Computed values

| Formula | Space group | System | Method | Remark | Result | measured |
|---|---|---|---|---|---|---|
| C10H22 | P-1 | at 1.5 GPa | HSE06+D3 | - | unit cell dimension a 3.887 Å; lattice parameter b 4.359 Å; unit-cell parameter c 13.14 Å; volumetric mass density 1.102 g/cc; mean distance to the closest neighbouring atom 1.093 Å; shortest H–X distance (X in the first shell) 1.089 Å | C10H22 (P-1): a = 4.174, b = 4.724, c = 13.507 Å (150 K, on the paper's own axes) |
| CuTi | Pm-3m | on the lattice of CuHf | PBEsol | - | density of states within about 0.2 eV of the Fermi energy 0.868 states/eV per atom; ⟨vF⟩ 2.820 10⁵ m/s; electron spin polarization in an energy window around EF 1.92 %; G_VRH 32.87 GPa; isotropic Young's modulus in the Voigt–Reuss–Hill (VRH) scheme 85.31 GPa; single-crystal elastic constant C11 95.58 GPa | unstrained CuTi (amorphous): Young's modulus 96.7 GPa (293 K) |
| Ca₂NiPtO₆ | P3̄m1 | - | PBEsol | - | volume 12.1 Å³/atom | - |
| C4H9N5 | C2/c | - | optB88-vdW | - | volume 8.4 Å³/atom | volume 8.69 Å³/atom (150 K, diffraction) |
| SnGe₂C | P3m1 | - | rev-vdW-DF2 | - | density of states within about 0.2 eV of the Fermi energy 0.339 states/eV per atom | - |
| VAg3 | I4/mmm | - | LDA | not the ground state | density of states within about 0.2 eV of the Fermi energy 1.186 states/eV per atom; ⟨vF⟩ 1.909 10⁵ m/s; electron spin polarization in an energy window around EF 56.73 %; largest on-site spin moment 2.103 Bohr magnetons; magnetocrystalline anisotropy energy E_MCA (positive favors an easy axis) 0.031 meV atom⁻¹; magnetocrystalline anisotropy energy per unit volume (positive values favor an easy axis) 0.321 MJ/m³ | - |
| K3Mg2F7 | I4/mmm | -2% biaxial strain in the (001) plane | HSE06 | - | computed band-gap energy 9.22 eV | - |
| RbCo3O6 | C2/m | -1% biaxial strain in the (010) plane | BEEF-vdW | - | computed band-gap energy 0.00 eV | - |
| Zr₄HfSiN₂ | P6̄m2 | - | r2SCAN+SOC | - | computed band-gap energy 0.00 eV | - |
| Fe₄AlSi₃ | P4/mmm | (100) plane strained biaxially by -2.4% | r2SCAN | - | reflectivity at 589 nm 44.96 %; real refractive index (589 nm) 3.906; extinction coefficient at 589 nm 2.077; real refractive index (193 nm) 3.343; extinction coefficient at 193 nm 1.644 | - |
| GaAl₂As₃ | P3m1 | +3.6% biaxial strain in (0001), no Poisson relaxation | MGGAC | - | hole effective mass mh* harmonically averaged over directions 0.295 m_0 | - |
| CdSnSi₂O₆ | R3̄ | - | r2SCANh | - | computed Eg^dir 2.414 eV | - |